DFT results

Formula; Symmetry; System; Theory; Result; experiment
LiInSi2O6 pyroxene; -; -; HSE06; magnetization M 0.00 μB/atom; -
tetragonal TlCrF4; P4/mbm; -; r2SCAN with spin-orbit coupling in second variation; orbital magnetic moment of the most magnetic atom (r2SCAN) -0.029 μB; -
Sc3ZnB4; P-6m2; -; r2SCAN; "mass per unit volume 4.04 g/cc; formation energy with respect to competing phases 89 meV atom⁻¹; cohesion energy 5.48 eV atom⁻¹; DOS at EF 0.53 per eV per atom"; -
tetragonal strontium ferrate(VI); I41/amd; -; PBE; atomic volume 15.9 Å³ per atom; -
triclinic CrVMoO7; P-1; -; PBE; magnetization M 0.00 μB/atom; -
La2RhSn4; Amm2; -; r2SCAN; magnetization M 0.00 μB/atom; -
tetragonal Cs2HgO2; I4/mmm; -; r2SCAN; atomic volume 28.4 Å³ per atom; volume = 27.46 Å³/atom (diffraction)
cubic Li3VS4; P-43m; -; r2SCAN+rVV10; "mass per unit volume 1.64 g/cc; formation energy with respect to competing phases 33 meV atom⁻¹; cohesion energy 3.99 eV atom⁻¹"; -
Si2ON2; C2/c; no spin; r2SCAN; enthalpy of formation -1.45 eV atom⁻¹; Si2ON2 (sinoite, Cmc21): formation enthalpy = -925 kJ/mol (298.15 K)
BaScO2F; P4/mmm; -; r2SCAN; "rigidity modulus 80 GPa; modulus of elasticity 199 GPa"; -
monoclinic sodium lutetium tungstate; C2/c; -; PBEsol; calculated direct gap Eg^dir 3.47 eV; -
monoclinic YZrTaO6; C2/c; -; r2SCAN; magnetization M 0.00 μB/atom; -